Compound & Symmetry & Case & Theory & ρ$_{ab}$ (phonon-limited, 300 K) [μΩ·cm] & c-axis electron-phonon resistivity at room temperature [μΩ·cm] & λ$_e$-ph & Electronic mean free path at room temperature [nm] & experimental value \\
\hline
delta′-NbN & P6$_3$/mmc & +1.2% isotropic strain within the (0001) plane & DFT-r2SCAN & 20.03 & 15.91 & 0.199 & 14.18 & unstrained NbN (Fm-3m): electron–phonon coupling constant = 0.906 (by McMillan's formula); unstrained NbN (phase not stated): resistivity = 78 μΩ cm, resistivity = 58 μΩ cm \\
CsCl-type LuAu & - & +3% (001) biaxial strain, out-of-plane dimension fixed & DFT-PBEsol & 23.30 & 24.41 & 0.548 & 5.160 & - \\
B2 CoAl & Pm-3m & -1.5% biaxial strain in the (001) plane & DFT-PBEsol & 4.449 & 4.111 & 0.079 & 56.88 & unstrained CoAl (Pm-3m): resistivity = 14 μΩ cm (295 K); unstrained CoAl (Pm-3m): resistivity = 16.6 μΩ cm \\
hcp Mg & P6$_3$/mmc & - & DFT-r2SCAN & 4.316 & 3.724 & 0.226 & 27.14 & resistivity = 4.55 μΩ cm (in the basal plane, 293 K, critical evaluation of published data), resistivity = 3.94 μΩ cm (single crystal, along c, 300 K), electron–phonon coupling constant = 0.35 (empirical, from tunnelling, Tc and specific heat) \\